Computed values

ordered GaP$_{0.25}$As$_{0.75}$ (Pm), in the Al$_4$PAs$_3$ lattice
functional: HSE06
theoretical band gap: 1.53 eV
experimental value: GaP0.25As0.75 (alloy, F-43m): band gap 1.72 eV (film, photoluminescence)

MgCaS$_2$ (Cmcm)
functional: LDA
remark: doubtful: it includes the strain energy of another functional's geometry
formation energy: -1.87 eV per atom

LiYLa$_4$S$_8$ (I-4)
functional: MACE-MPA-0 (machine-learned potential)
elastic constant C44: 22.50 GPa
highest zone-centre vibration of the computed cell: 284.5 cm⁻¹
Poisson's ratio (Hill average): 0.302
longitudinal speed of sound in a polycrystal: 4.700 km/s
transverse speed of sound in a polycrystal: 2.505 km/s
elastic Debye temperature: 293.4 K

In$_6$P$_4$SbAs (Cm), -1.5% isotropic strain within the (010) plane
functional: HSE06
theoretical band gap: 0.63 eV

Cu3Au-type Mn$_3$Ge, +2% biaxial strain in (001), no Poisson relaxation
functional: PBEsol
density of states within about 0.2 eV of the Fermi level: 1.213 states/eV per atom
mean Fermi velocity: 1.801 10⁵ m/s
spin polarisation near the Fermi level: 52.83 %
largest spin moment on one atom: 1.764 μB
energy relative to the unstrained cell: 12.43 meV/atom
mean in-plane stress, positive in tension: 7.922 GPa
experimental value: unstrained Mn3Ge (Pm-3m): ordered moment 0.87 μB (powder, for Mn, saturation magnetisation per Mn)

ZnY$_3$Mg$_3$Si$_2$ (P-62m)
functional: r2SCAN
resistivity from phonons at 300 K (in the basal plane): 69.49 μΩ cm
resistivity from phonons at 300 K (along c): 63.77 μΩ cm
electron-phonon coupling constant λ: 0.334
electrons' mean free path at 300 K: 4.749 nm

YNiHgSi2 (I-4m2)
functional: HSE06
remark: without LO-TO splitting
highest zone-center phonon frequency: 475 cm⁻¹

Ti10PbSi (C2/m)
functional: PET-OMAD-S (machine-learned potential)
volume: 16.6 Å³ per atom

ordered AlAs$_{0.5}$Sb$_{0.5}$ (Pmm2)
functional: r2SCAN
volume: 26.0 Å³ per atom

Rb2BiSbO4 (C2), +1.5% uniaxial strain along [100]
functional: PBEsol
static dielectric constant: 11.3

BaBr$_3$ (P-1)
functional: GW (G0W0 from r²SCAN)
theoretical smallest direct gap: 4.219 eV

Cu$_4$AgZr (F-43m)
functional: AM05
formation energy: -0.17 eV per atom

MgPd2Ga (Cmcm)
functional: r2SCAN
lattice constant a: 6.155 Å
lattice constant b: 8.827 Å
lattice constant c: 4.404 Å
density: 8.519 g/cm³
mean distance to the nearest neighbour: 2.658 Å

Zr2HfNbSe8 (C2/m), +2% biaxial strain in the (100) plane
functional: r²SCAN+rVV10
volume: 25.2 Å³ per atom

Ag$_2$CuCoPb$_4$N$_2$ (I4/mmm)
functional: PBEsol
density of states within about 0.2 eV of the Fermi level: 0.462 states/eV per atom

Pt$_{10}$RhIr (I4/mmm)
functional: r2SCAN
density of states within about 0.4 eV of the Fermi level: 1.426 states/eV per atom